First-principles data

| Crystal | Space group | Functional | Bulk modulus B [GPa] | experimental value |
|---|---|---|---|---|
| Ir2RhCo9 | P-62m | PET-OMat-S (machine-learned potential) | 198 | - |
| Mg$_{2}$TiSiO$_{6}$ | No. 146 | PBEsol | 206 | - |
| Li$_{6}$La$_{2}$C$_{2}$SeS | No. 8 | PET-MAD-S 1.6+D3(BJ) (machine-learned potential) | 65 | - |
| In$_{4}$Sb$_{2}$AsP | No. 111 | LDA | 54 | - |
| HfGeSi$_{4}$N$_{8}$ | No. 6 | GFN1-xTB (tight binding) | 155 | - |
| Bi2SeS2 | Pnma | PBEsol | 38 | - |
| BiNbO$_{4}$ | No. 141 | PBEsol | 122 | - |
| AlVC$_{2}$ | No. 156 | MACE-MPA-0 (machine-learned potential) | 157 | - |
| galena (PbS) | No. 225 | r²SCAN | 60 | bulk modulus = 51 GPa (alpha, rock salt (B1), angle-dispersive powder XRD in DAC) |
| MgZnO$_{2}$ | No. 115 | PBEsol+D3(BJ) | 136 | - |
| Zn$_{2}$GeSiN$_{4}$ | No. 7 | MACE-MPA-0 (machine-learned potential) | 180 | - |
| MoRuAl$_{4}$ | No. 65 | PET-OMAD-S (machine-learned potential) | 149 | - |
| CuAu-ordered InGaP2 | P-4m2 | PET-MAD-S 1.6+D3(BJ) (machine-learned potential) | 74 | - |
| SnGeSi$_{14}$ | No. 146 | SevenNet-0 (machine-learned potential) | 64 | - |
| Fe$_{3}$Co$_{2}$ | No. 69 | EAM (force field) | 181 | - |
| SrPb$_{2}$Al$_{3}$Ge$_{3}$H$_{3}$ | No. 146 | PET-MAD-S 1.6 (machine-learned potential) | 39 | - |
| ZrTi$_{4}$N$_{5}$ | No. 87 | PET-OMAD-S (machine-learned potential) | 250 | - |
| Pd$_{2}$TeSe$_{3}$ | No. 4 | PBE | 20 | - |
| monoclinic Cd10SeSTe8 | Pm | Stillinger-Weber (force field) | 45 | - |
| MgCdSn$_{2}$O$_{6}$ | No. 146 | PBEsol | 145 | - |
| Al3InPAs2Sb | Amm2 | PET-OMat-S (machine-learned potential) | 65 | - |
| CaAlGa$_{3}$O$_{7}$ | No. 1 | MACE-MPA-0+D3(BJ) (machine-learned potential) | 100 | - |
| B4P3N | P-43m | PET-MAD-S 1.6 (machine-learned potential) | 190 | - |
| SnSiO$_{4}$ | No. 4 | SevenNet-l3i5 (machine-learned potential) | 7 | - |
| alpha-Ta | - | PBEsol | 210 | bulk modulus = 191 GPa (bcc) |
| BeVMn | Ama2 | MACE-MPA-0 (machine-learned potential) | 184 | - |
| CsYZnTe$_{3}$ | No. 63 | PBE | 18 | - |
| LiAg$_{2}$Cd | No. 123 | PBEsol | 73 | - |
| In4GaAlAs5P | Cm | PET-OMAD-S (machine-learned potential) | 60 | - |
| InGaS$_{3}$ | No. 161 | PET-OMAD-S (machine-learned potential) | 79 | - |
| Cd4ZnS2Se3 | Imm2 | Stillinger-Weber (force field) | 61 | - |
| PdAuSn$_{6}$Bi$_{2}$ | No. 3 | PET-MAD-S 1.6 (machine-learned potential) | 54 | - |